In experiments on Mg3Sb2 (P-3m1), the volume is 26.18 Å³/atom (diffraction).
Q: What does DFT (PBEsol) give for magnesium antimonide (P-3m1, no. 164)?
A: The V/N is 25.6 Å³/atom.